{"formula": "Li2CdGe", "sg": "Fm-3m", "xc": "DFT (r2SCAN)", "atomic volume [Å³ per atom]": 16}
{"formula": "BiPTe2S4", "sg": "P1", "case": "at 2 GPa", "xc": "DFT-PBEsol", "remark": "doubtful: the cells may differ in a second way, such as a distortion that only some of them made, so their differences needn't come from the stated change", "calculated bandgap [eV]": 0.8}
{"formula": "WPt₆Ti₅", "sg": "Cmmm", "xc": "DFT-PBEsol", "formation energy per atom [eV per atom]": -0.8}
{"formula": "Eu₂Zn₆Ge₃", "sg": "P6̄2m", "xc": "PBE+U", "atomic volume [Å³ per atom]": 20}
{"formula": "FeCoPt₅", "sg": "R3m", "case": "+0.5% uniaxial strain along [0001]", "xc": "DFT (r2SCAN)", "DOS near E_F (about ±0.2 eV) [states/eV per atom]": 0.814, "spin polarization near E_F [%]": -30.38, "maximum local spin moment [μ_B]": 3.212}
{"formula": "Ru₄Co₂PdNi", "sg": "Amm2", "xc": "hybrid DFT (HSE06)", "DOS near E_F (about ±0.2 eV) [states/eV per atom]": 0.427, "spin polarization near E_F [%]": 7.98, "maximum local spin moment [μ_B]": 2.238}
{"formula": "smithsonite (zinc carbonate)", "sg": "R3̄c", "xc": "DFT-PBEsol", "lowest zone-centre optic mode frequency (negative when imaginary) [cm⁻¹]": 150.5, "direction-averaged optical dielectric constant": 3.486, "mean long-wavelength refractive index": 1.867, "linear birefringence (e-ray index minus o-ray index)": -0.255, "expt.": "refractive index = 1.7, size of the birefringence = 0.23 (smithsonite, at 589 nm)"}
{"formula": "TiCo₂IrSi₅", "sg": "P3m1", "case": "+0.5% biaxial strain in the (0001) plane", "xc": "DFT-PBEsol", "calculated bandgap [eV]": 0.0}
{"formula": "Ni2Ir2GeSi", "sg": "P4/mmm", "xc": "DFT (LDA)", "calculated bandgap [eV]": 0.0}
{"formula": "Cd₃ZnS₃Te", "sg": "P3m1", "xc": "Stillinger-Weber (force field)", "elastic stiffness coefficient c44 [GPa]": 28.70, "ν_H": 0.295, "isotropic aggregate V_P [km s⁻¹]": 4.714, "transverse sound velocity v_t of the polycrystalline aggregate [km s⁻¹]": 2.542, "elastic Debye temperature θ_D [K]": 287.6}
{"formula": "GaYN₂", "sg": "P3̄m1", "xc": "HSE06+D3", "atomic volume [Å³ per atom]": 14}
{"formula": "AgNa₄Cl₅", "sg": "Immm", "case": "on the lattice of KNa4Cl5", "xc": "r2SCAN+rVV10", "calculated smallest valence-to-conduction band gap at the same k-point [eV]": 3.405}
{"formula": "BaSiAs₂O₈", "sg": "C2/m", "xc": "DFT-PBEsol", "effective mass of electrons [m₀]": 0.48}
{"formula": "La₂Ni₂SnSiP₂", "sg": "P4mm", "xc": "WC", "calculated bandgap [eV]": 0.0}
{"formula": "Rh₅Cu", "sg": "P3̄m1", "xc": "optPBE-vdW", "atomic volume [Å³ per atom]": 14}
{"formula": "L21 TaCo₂Al", "case": "+0.5% biaxial strain in the (001) plane", "xc": "DFT (r2SCAN)", "magnetization M [μB/atom]": 0.5, "expt.": "unstrained TaCo2Al (L2_1, Fm-3m): saturation moment per atom = 0.375 μB"}
{"formula": "HfPt2Ni", "sg": "I4/mmm", "xc": "PET-OMat-S (machine-learned potential)", "formation energy per atom [eV per atom]": -0.9}
{"formula": "Nb₆WSi", "sg": "Pm3̄", "xc": "r2SCAN+rVV10", "formation energy per atom [eV per atom]": -0.2}
{"formula": "MgHfPtZn", "sg": "P4₂/mmc", "case": "+3.6% biaxial strain in the (001) plane, other dimensions held", "xc": "DFT (r2SCAN)", "DOS near E_F (about ±0.2 eV) [states/eV per atom]": 0.451, "strain energy [meV/atom]": 35.54, "direction-averaged in-plane stress σ_ip (positive for tension) [GPa]": 8.496}
{"formula": "Ni₃Au₈", "sg": "C2/m", "xc": "SevenNet-0 (machine-learned potential)", "lowest zone-centre optic mode frequency (negative when imaginary) [cm⁻¹]": 21.32}
{"formula": "titanium diselenide", "sg": "R3m", "xc": "HSE06+D3(BJ)", "atomic volume [Å³ per atom]": 21, "expt.": "TiSe2 (P-3m1): volume = 21.80 Å³/atom (diffraction)"}
{"formula": "TlGaO2", "sg": "Ima2", "xc": "hybrid DFT (HSE06)", "atomic volume [Å³ per atom]": 16}
{"formula": "Ba₂Lu₂Se₅", "sg": "Ima2", "xc": "hybrid DFT (HSE06)", "calculated bandgap [eV]": 2.6}
{"formula": "Mg₂Zn₃S₂Te₃", "sg": "R3m", "case": "-2% uniaxial strain along [1-100]", "xc": "PET-MAD-S 1.6 (machine-learned potential)", "atomic volume [Å³ per atom]": 26}
{"formula": "InB₃N₄", "sg": "Amm2", "case": "+1.5% biaxial strain in the (010) plane, other dimensions held", "xc": "mTASK", "directional harmonic mean hole mass ⟨1/m_h*⟩⁻¹ [m₀]": 0.672}
{"formula": "stannite-type Cu₂HgSnSe₄", "case": "+2% biaxial strain in the (001) plane", "xc": "MVS", "median optical excitation energy [eV]": 3.575}
{"formula": "Mn2Ag5Ga", "sg": "Pbam", "xc": "r2SCAN+rVV10", "remark": "not the ground state", "magnetization M [μB/atom]": 1.0}
{"formula": "Nb2Ni", "sg": "Fmmm", "xc": "PET-OMat-S (machine-learned potential)", "lowest zone-centre optic mode frequency (negative when imaginary) [cm⁻¹]": 118.5}
{"formula": "Fe₃Al₂Si", "sg": "P3̄m1", "xc": "SevenNet-l3i5 (machine-learned potential)", "G_VRH [GPa]": 111.2, "Young's modulus (Voigt–Reuss–Hill average) [GPa]": 287.4, "elastic stiffness coefficient c11 [GPa]": 406.2, "elastic stiffness coefficient c12 [GPa]": 156.8, "elastic stiffness coefficient c13 [GPa]": 132.7, "elastic stiffness coefficient c33 [GPa]": 417.8}
{"formula": "SbSe₂", "sg": "C2/m", "xc": "HSE06+D3", "atomic volume [Å³ per atom]": 28}
{"formula": "In₃Al₃Sb₂As₄", "sg": "P3m1", "xc": "MACE-MPA-0 (machine-learned potential)", "atomic volume [Å³ per atom]": 29}
{"formula": "PrMnTiSn₂", "sg": "I4̄m2", "xc": "DFT-PBEsol", "remark": "doubtful", "atomic volume [Å³ per atom]": 22}